DFT results

We ran DFT (r2SCAN) on TiTaCo2Ge2 [P4mm, #99] and found that its lowest optical-branch frequency at the BZ center (negative for an imaginary mode) is 116.3 1/cm.

As measured, unstrained Ga0.25In0.75As (alloy, F-43m) has a band gap of 0.57 eV (13 K, photoluminescence). We ran DFT (r2SCAN) on ordered Ga0.25In0.75As [P-3m1, #164] (applied [1-100]–[0001] shear of +3%) and found that its calculated Eg is 0.00 eV.

When Sn2Si3Ge3 [Pm] (+1% uniaxial strain along [001]) is calculated with ωB97X, the calculated Eg is 4.97 eV.

We ran PET-MAD-S 1.6 (machine-learned potential) on BaSr3Cl8 [Pm-3m] and found that its formation energy per atom is -2.90 eV atom⁻¹.